Computed values

## Nb2Ru2CN in Imm2, orthorhombic
PET-OMAD-S (machine-learned potential) results
average volume per atom: 12 Å³ per atom

## Pd8TeS in P-4, tetragonal
DFT-HSE06 results
average volume per atom: 16 Å³ per atom

## CdHgZn2Se4 in P3m1, trigonal
AM05 results
average volume per atom: 26 Å³ per atom

## Sr4GeTeI2 in P2/m, +3% uniaxial strain along [100]
r2SCAN-L results
average volume per atom: 39 Å³ per atom

## zircon-type yttrium vanadate
DFT-PBEsol results
average volume per atom: 13 Å³ per atom
experimental value: volume = 13.28 Å³/atom (diffraction)

## CaBi2TiO6 in R3, rhombohedral
r2SCAN+D3(BJ)-ATM results
average volume per atom: 14 Å³ per atom

## metallic rhodium in P6_3/mmc, hexagonal
DFT-r2SCAN results
average volume per atom: 14 Å³ per atom
experimental value: Rh (Fm-3m): volume = 13.75 Å³/atom (diffraction)

## Cs2TiSe3 in Cmcm, orthorhombic, +2% biaxial strain in the (010) plane
DFT-PBEsol results
average volume per atom: 35 Å³ per atom

## CsNaPH in P3m1, trigonal
MACE-MPA-0+D3(BJ) (machine-learned potential) results
average volume per atom: 26 Å³ per atom

## TaMo3Ru4Au4 in Imm2, orthorhombic
MACE-MPA-0 (machine-learned potential) results
average volume per atom: 16 Å³ per atom

## PoTeSe4 in P2/m
PET-MAD-S 1.6+D3(BJ) (machine-learned potential) results
average volume per atom: 28 Å³ per atom

## Pt4Al7Sn in P-43m, cubic
PET-OMAD-S (machine-learned potential) results
average volume per atom: 18 Å³ per atom

## Ga2Al2N3As in P3m1, trigonal, at 20 GPa
DFT-r2SCAN results
average volume per atom: 12 Å³ per atom

## HfNbW2C4 in Cmmm, orthorhombic
DFT-r2SCAN results
average volume per atom: 11 Å³ per atom

## Sr2Ga3Al5 in P-4m2, tetragonal
PET-MAD-S 1.6 (machine-learned potential) results
average volume per atom: 22 Å³ per atom

## Zr3SSe5 in P3m1, trigonal
rVV10 results
average volume per atom: 26 Å³ per atom

## Pb2CdI6 in P-31m, trigonal
r2SCAN+D3(BJ) results
average volume per atom: 41 Å³ per atom

## rubidium hydride in P6_3/mmc, hexagonal
DFT-r2SCAN results
average volume per atom: 27 Å³ per atom
experimental value: RbH (Fm-3m): volume = 27.35 Å³/atom (298 K, diffraction)

## W2Mn3CoGa2 in I4mm, tetragonal
DFT-r2SCAN results
average volume per atom: 13 Å³ per atom

## Cs2ScCl5 in P4/mmm, tetragonal
r2SCAN+D3(BJ)-ATM+SOC results
average volume per atom: 35 Å³ per atom

## Ge3Si5 in P-4m2, tetragonal, +2.4% biaxial strain in the (110) plane
DFT-PBEsol results
average volume per atom: 22 Å³ per atom

## hexagonal close-packed nickel
BEEF-vdW results
average volume per atom: 11 Å³ per atom
experimental value: Ni (Fm-3m): volume = 10.94 Å³/atom (293 K, diffraction)

## HgPbS2 in Cm, monoclinic
PET-OMat-S (machine-learned potential) results
average volume per atom: 31 Å³ per atom

## Cs2K2OI2 in I4/mmm, tetragonal
DFT (LDA) results
average volume per atom: 37 Å³ per atom